| Compound | Space group | System | Method | Remark | Volume [A^3/atom] | observed |
|---|---|---|---|---|---|---|
| tetragonal Co₃Zn₂ | P4/mmm, No. 123 | - | PBEsol | - | 11.3 | - |
| orthorhombic Ga₂AlN₂P | Imm2, No. 44 | -0.5% (010) biaxial strain | r²SCAN | - | 13.6 | - |
| monoclinic Zn₂InAl₃O₈ | Cm, No. 8 | - | MACE-MPA-0 (machine-learned potential) | - | 10.8 | - |
| tetragonal BaLuFe₂O₅ | P4/mmm, No. 123 | - | PBEsol | - | 11.8 | - |
| orthorhombic Cu₂CdGeS₂Te₂ | Ama2, No. 40 | - | PET-OMat-S (machine-learned potential) | - | 24.7 | - |
| tetragonal BaLa₂MnS₅ | I4/mcm, No. 140 | nonmagnetic calculation | PBEsol | - | 22.3 | BaLa2MnS5 (I4/mcm): volume 24.40 Å³/atom (diffraction) |
| tetragonal RuCu₄Au₄ | I4/mmm, No. 139 | - | r²SCAN | - | 14.7 | - |
| HfNi4Li | F-43m | - | TM | - | 12.4 | - |
| monoclinic AgCuHgGeSe₄ | C2, No. 5 | - | PBEsol | - | 24.3 | - |
| tetragonal Ta₇Ni | I4/mmm, No. 139 | - | vdW-DF2 | - | 18.4 | - |
| tetragonal Ga₃Al₂As₅ | I4̄m2, No. 119 | uniaxially strained by -1.5% along [100] | r²SCAN | - | 22.6 | - |
| tetragonal Ti₅Al₁₁ | P4mm, No. 99 | - | r²SCAN | - | 15.7 | - |
| monoclinic AgZnPS₂O₂ | C2, No. 5 | - | HSE06 | - | 18.3 | - |
| monoclinic HfTiCo₂B₆ | C2/m, No. 12 | at 2.5 GPa | r²SCAN | - | 8.6 | - |
| tetragonal Fe₅Pt₄Ni | P4/mmm, No. 123 | uniaxially strained by -1.5% along [001] | PET-OMat-S (machine-learned potential) | - | 12.8 | - |
| monoclinic CrCoFe₆Pt₂Ni₆ | Cm, No. 8 | - | PBEsol | doubtful | 11.4 | - |
| orthorhombic Al₅Ga₃N₈ | C222, No. 21 | - | PET-OMat-S (machine-learned potential) | - | 8.9 | - |
| monoclinic C₁₀H₁₀Cl₆IN₂P | C2/m, No. 12 | - | HSE06+D3(BJ) | - | 14.7 | - |
| trigonal PbRu₂S₆ | P3̄1m, No. 162 | at 6 GPa | r2SCAN+SOC | - | 17.8 | - |
| Mg5Ag6Ga | Immm | - | HISS | - | 18.1 | - |
| rhombohedral Rb₂K₂CdBi₂ | R3̄m, No. 166 | +1% (101̄0) biaxial strain | SevenNet-l3i5 (machine-learned potential) | - | 52.6 | - |
| orthorhombic ScAlN₂ | Pca2₁, No. 29 | - | PBEsol | - | 11.6 | - |
| tetragonal Na₂TlAsO₄ | I4̄2m, No. 121 | - | r²SCAN | - | 15.5 | - |
| trigonal Cu₂GaAlO₄ | P3̄m1, No. 164 | -0.8% (0001) biaxial strain | PBEsol | - | 10.3 | - |
| tetragonal Fe₂CdSi | P4/mmm, No. 123 | - | r²SCAN | doubtful: it relaxed to a cell whose proportions differ from the given one's by over 8% | 13.5 | - |
| orthorhombic Ti₂W₅ | Fmmm, No. 69 | - | PBEsol | - | 15.7 | - |
| trigonal LaScGeN₂O₂ | P3m1, No. 156 | - | MACE-MPA-0 (machine-learned potential) | - | 16.0 | - |
| tetragonal Al₃BiTe₂ | I4/mmm, No. 139 | - | LAK | - | 26.3 | - |
| rhombohedral Sr₃SiN₃ | R3̄, No. 148 | - | HSE06 | - | 18.1 | - |
| hexagonal Ba₂Zn₂GeSn | P6̄m2, No. 187 | - | SevenNet-l3i5 (machine-learned potential) | - | 30.5 | - |
| rhombohedral IrTe₆I₃ | R3̄c, No. 167 | - | rev-vdW-DF2 | - | 34.4 | - |
| tetragonal W₅Ge₃ | I4/mcm, No. 140 | -3% (001) biaxial strain | MACE-MPA-0 (machine-learned potential) | - | 14.6 | - |